Simulation summary

compound; space group; case; expt.; theory; remark; volume [Å³/atom]
Ga2Al5Bi7; R3m; -; -; PBEsol; -; 32.0
HfZrPt2Pd4; P4/mmm; +0.8% biaxial strain in the (110) plane; -; PBEsol; -; 15.7
stannite-type CuMn2InSe4; I-42m; +0.5% uniaxial strain parallel to [110]; -; PBEsol; -; 23.5
ZnCd4S4Se; P1; -1.5% uniaxial strain parallel to [010]; -; r²SCAN; -; 24.7
WNi8; I4/mmm; -; -; PBEsol; -; 10.9
VRh; Cmmm; -2.25% uniaxial strain parallel to [010]; unstrained VRh (P4/mmm): volume 13.58 Å³/atom (diffraction); MACE-MPA-0 (machine-learned potential); -; 13.6
NbMn2Ga; Fm-3m; spins alternating (001) planes; -; PBEsol; -; 12.8
SrPd2Si2; P4/nmm; -; -; SCAN+rVV10; -; 18.1
CeNiCd; P-62m; -; -; HSE06; -; 20.1
TiNb2MoO6; R3; -; -; MACE-MPA-0 (machine-learned potential); doubtful: it relaxed to a cell whose proportions differ from the given one's by over 8%; 12.2
NbRuCoAl; F-43m; -; -; LAK; -; 14.5
Ta3VMn4Co8; Pm-3m; +1% biaxial strain in the (111) plane; -; CHGNet 0.3.0 (machine-learned potential); -; 12.8
ZrNb2WC4; C2/m; -; -; r²SCAN; -; 11.4
AuAg6; R-3m; under an applied pressure of 2.5 GPa; -; PET-OMat-S (machine-learned potential); -; 17.5
PdNi2Si6; I4/mmm; -; -; MACE-MPA-0 (machine-learned potential); -; 14.5
CuAu-ordered AgInSe2; P-4m2; -; AgInSe2 (I-42d): volume 27.00 Å³/atom (diffraction); r²SCAN; -; 28.0
Sr2Ti2Sb2OF2; I4/mmm; -1% (001) biaxial strain; -; r²SCAN; -; 19.6
HgZn3S4; Amm2; Ima2 order; -; PBEsol; -; 20.7
Ge3SeSTe; C2/c; -; -; SevenNet-0 (machine-learned potential); -; 23.7
BaGeAs2O8; C2/m; -0.8% (001) biaxial strain; -; PET-OMAD-S+D3(BJ) (machine-learned potential); -; 13.5
Ti4C2PSe; P-6m2; -; -; BEEF-vdW; -; 13.1
YWAs3; P21/m; -1% biaxial strain in the (001) plane; -; r²SCAN; -; 29.8
YPt5; Cm; -; -; r²SCAN; -; 17.4
AgBiS; P1; under an applied pressure of 2 GPa; -; HSE06; -; 25.2
BaSn2Te3; P-3m1; P-3m1 ordering, 17% unlike pairs; -; r²SCAN; -; 36.1
Mn7Sn; Fm-3m; -; -; PET-OMat-S (machine-learned potential); -; 13.0
Cd2HfTiO6; R3; -1.5% uniaxial strain parallel to [0001]; -; HSE06; -; 12.4
Bi3Se4; R-3m; -; volume 29.67 Å³/atom (diffraction); rVV10; -; 30.2
NaAgMnTe2; Cm; under an applied pressure of 1 GPa; -; PBEsol; -; 25.4
Fe4CoSn4; I4/m; -; -; MACE-MPA-0 (machine-learned potential); -; 18.1
Cs2Tl3I2Br3; C2/m; -; -; PBEsol; -; 42.5
Ag3NbSeTe3; R3m; -; -; MACE-MPA-0+D3(BJ) (machine-learned potential); -; 30.4